Calculated properties

Ba3ZrHf2O9 (space group P4/mmm), -1.5% uniaxial strain along [001]; DFT (LDA); computed smallest direct gap: 3.366 eV
Fe2SnGe (space group P-6m2); DFT-PBEsol; volume: 15.6 Å³ per atom
BaCaSn2O6 (space group P4/mmm); DFT-PBEsol (remark: doubtful); hole mass (harmonic mean over directions): 1.849 m_e
indium sesquitelluride, ultrathin sheet, on the lattice of Sb2Te3; MACE-MPA-0 (machine-learned potential) (remark: without LO-TO splitting); highest zone-center phonon frequency: 127 cm⁻¹
Cs2MoCdF6 (space group Fm-3m); DFT-PBE; density of states within about 0.2 eV of the Fermi level: 0.766 states/eV per atom; spin polarisation near the Fermi level: 100 %; elastic constant C11: 20.69 GPa; elastic constant C12: 8.34 GPa; elastic constant C44: -2.81 GPa
ScTaP2 (space group P-3m1); PET-MAD-S 1.6 (machine-learned potential); formation energy: -1.18 eV per atom
BaSrScNbO6 (space group P4/nmm), -3.6% uniaxial strain along [110]; DFT-HSE06; computed smallest direct gap: 1.904 eV
InGaAlP3 (space group P3m1); PET-MAD-S 1.6+D3(BJ) (machine-learned potential); elastic constant C44: 36.18 GPa; Poisson's ratio (Hill average): 0.271; Vickers hardness (empirical estimate): 6.228 GPa; longitudinal speed of sound in a polycrystal: 5.823 km/s; transverse speed of sound in a polycrystal: 3.266 km/s; elastic Debye temperature: 387.4 K
Ru5Rh (space group Pmm2), +3% uniaxial strain along [100]; DFT-PBEsol; density of states within about 0.4 eV of the Fermi level: 0.937 states/eV per atom
IrCuAl2 (space group P4/mmm); DFT-PBEsol; density of states within about 0.2 eV of the Fermi level: 0.267 states/eV per atom; mean Fermi velocity: 7.149 10⁵ m/s
Re2SSe3 (space group P3m1), on the lattice of W2SSe3; DFT-PBE; density of states within about 0.2 eV of the Fermi level: 0.813 states/eV per atom
Hg3V5O14 (space group P31m); PBE+U; largest spin moment on one atom: 0.070 μB
Cs2PbSnI6 (space group P4/m); revPBE+D3(BJ); mean electron effective mass: 0.12 electron masses
silver aluminum ditelluride (space group Pm); DFT-PBE (remark: doubtful: it includes the strain energy of another functional's geometry); formation energy: 0.00 eV per atom
ReSSe (space group P-3m1); DFT-r2SCAN; density of states within about 0.2 eV of the Fermi level: 0.644 states/eV per atom
Ga2AlPAs2 (space group I-4m2); PET-MAD-S 1.6 (machine-learned potential); lowest optical phonon at the zone centre (negative if imaginary): 85.40 cm⁻¹
layered perovskite LiLaNb2O7 (space group I-4m2); DFT-r2SCAN; volume: 13.4 Å³ per atom
HfSnO4 (space group P4/mmm); DFT-PBEsol; mean electron effective mass: 0.22 electron masses
AlB5P6 (space group Amm2); GFN1-xTB (tight binding); volume: 17.6 Å³ per atom
chromic fluoride (space group R-3c), +3.6% biaxial strain in the (0001) plane, other dimensions held; SevenNet-l3i5 (machine-learned potential); energy relative to the unstrained cell: 5.847 meV/atom; mean in-plane stress, positive in tension: 2.013 GPa
Al3NPAs (space group P3m1); MACE-MPA-0 (machine-learned potential); volume: 17.7 Å³ per atom
In2YAlN4 (space group P1); DFT-PBEsol (remark: doubtful: it relaxed to a cell whose proportions differ from the given one's by over 8%); mean electron effective mass: 0.16 electron masses
In5NP3As (space group Cm); DFT-PBE; formation energy: -0.10 eV per atom
Mg5ZnO6 (space group C2/m); AM05 (remark: doubtful); hole mass (harmonic mean over directions): 1.553 m_e
CsCl-type nickel monosilicide; DFT-PBE; density of states within about 0.2 eV of the Fermi level: 0.317 states/eV per atom; mean Fermi velocity: 6.945 10⁵ m/s
CdZnTe2 (space group P3m1); DFT-PBEsol (remark: doubtful); static dielectric constant: 12.1
Hf2PtNiGe2 (space group P-4m2); SevenNet-l3i5+D3(BJ) (machine-learned potential); bulk modulus: 165 GPa
Au4Pb2P3Sb (space group Cm), -1% uniaxial strain along [100]; DFT-PBE; density of states within about 0.2 eV of the Fermi level: 0.342 states/eV per atom
InGaP2 (space group P3m1), -2.4% biaxial strain in the (0001) plane; DFT-PBEsol; lattice constant a: 3.890 Å; lattice constant c: 6.671 Å; density: 4.682 g/cm³; mean distance to the nearest neighbour: 2.383 Å; shortest distance from P to its first shell of neighbours: 2.346 Å; longest distance from P to its first shell of neighbours: 2.534 Å
chromium thiobromide (space group Pmmn), +1.6% uniaxial strain along [001]; rSCAN; net magnetic moment: 1.00 μB per atom [expt.: unstrained CrSBr (orthorhombic layered van der Waals, Pmmn): saturation moment per atom = 0.9167 μB (single crystal, in a saturating field, magnetization)]
Ga3NO3 (space group R-3m); HSE06@PBE; computed smallest direct gap: 3.052 eV
SbTaO4 (space group Pmn21); DFT-PBEsol (remark: doubtful); mean electron effective mass: 1.91 electron masses